Computed values

ScInAl2O6 (R3) by LDA -> volume 9.7 Å³ per atom
ordered K₁.₅Rb₀.₅NiO₂ (Amm2) by SevenNet-0+D3(BJ) (machine-learned potential) -> volume 20.5 Å³ per atom
Zr₂CN (P4/mmm) by GGA-PBE -> volume 12.6 Å³ per atom
TiSiO4 (Cmmm) by MACE-MPA-0 (machine-learned potential) -> volume 9.3 Å³ per atom
ordered Si₀.₂₅Ge₀.₇₅S₂ (C2) by GGA-PBE -> volume 24.7 Å³ per atom
MgTaVO6 (Amm2) by PBE+U -> volume 16.2 Å³ per atom
LaFeSi (P4/nmm) by PET-OMat-S (machine-learned potential) -> volume 20.3 Å³ per atom
RuNiSi4 (C2/m) by PET-OMat-S (machine-learned potential) -> volume 14.0 Å³ per atom
PdPt₃Ge₂Si₂ (Cc) by PET-OMAD-S (machine-learned potential) -> volume 15.4 Å³ per atom
Sr2PtAgAs2 (P-6m2) by GGA-PBEsol -> volume 23.7 Å³ per atom
CoCdSb₄ (P2₁/c) by GGA-PBE -> volume 24.4 Å³ per atom
ordered Ge₁.₅Sn₁.₅P₄ (P6̄) by GGA-PBE -> volume 27.1 Å³ per atom
Ni₃Ga₄ (C2/m) by SevenNet-0 (machine-learned potential) -> volume 14.5 Å³ per atom [expt.: Ni3Ga4 (Ia-3d): volume = 13.27 Å³/atom (diffraction)]
TaMo (Cmmm) by PET-OMat-S (machine-learned potential) -> volume 16.9 Å³ per atom
AlSb by PBE+D3(BJ) -> volume 29.5 Å³ per atom [expt.: volume = 28.86 Å³/atom (diffraction)]
PtInGa (F4̄3m) by PET-OMat-S (machine-learned potential) -> volume 20.6 Å³ per atom
monoclinic Li₂CO₃ by GGA-PBE -> volume 10.1 Å³ per atom [expt.: volume = 9.74 Å³/atom (diffraction)]
ferroelectric LiNbO₃ (R3c) by GGA-PBEsol -> volume 10.6 Å³ per atom [expt.: volume = 10.62 Å³/atom (293 K, diffraction)]
BaZrO3 (Imma) by SevenNet-l3i5 (machine-learned potential) -> volume 15.4 Å³ per atom [expt.: BaZrO3 (Pm-3m): volume = 14.73 Å³/atom (diffraction)]
ordered Sc₂Al₀.₅Ga₀.₅YN₄ (Fmmm) by GGA-PBEsol -> volume 11.5 Å³ per atom
ordered ScAuSn₀.₇₅Ge₀.₂₅ (P4̄3m) by SCAN -> volume 21.4 Å³ per atom
VAuZn₂ (P4/mmm) by PET-OMAD-S (machine-learned potential) -> volume 14.3 Å³ per atom
KMgBi (P4/nmm) by GGA-PBEsol -> volume 33.0 Å³ per atom
KBa₃ (P6₃/mmc) by r²SCAN -> volume 69.3 Å³ per atom
Al₃PAs₂ (I4̄m2) by GGA-PBEsol -> volume 22.1 Å³ per atom
Cs₅Sr₂Bi₃ (I4/mmm) by GGA-PBE -> volume 53.0 Å³ per atom
InAlN2 (R3m) by GGA-PBEsol -> volume 12.9 Å³ per atom
alpha-HGaO₂ (Pnma) by GGA-PBEsol -> volume 8.2 Å³ per atom [expt.: volume = 8.22 Å³/atom (293 K, diffraction)]
δ-GaSe by PBE+D3(BJ) -> volume 24.6 Å³ per atom [expt.: volume = 24.41 Å³/atom (diffraction)]
Mo₂C (Pbcn) by GGA-PBEsol -> volume 12.2 Å³ per atom
HfGeO₄ (P2₁/c) by MACE-MPA-0+D3(BJ) (machine-learned potential) -> volume 10.9 Å³ per atom [expt.: HfGeO4 (I41/a): volume = 10.34 Å³/atom (diffraction)]
Al5BN6 (P-62m) by rev-vdW-DF2 -> volume 11.8 Å³ per atom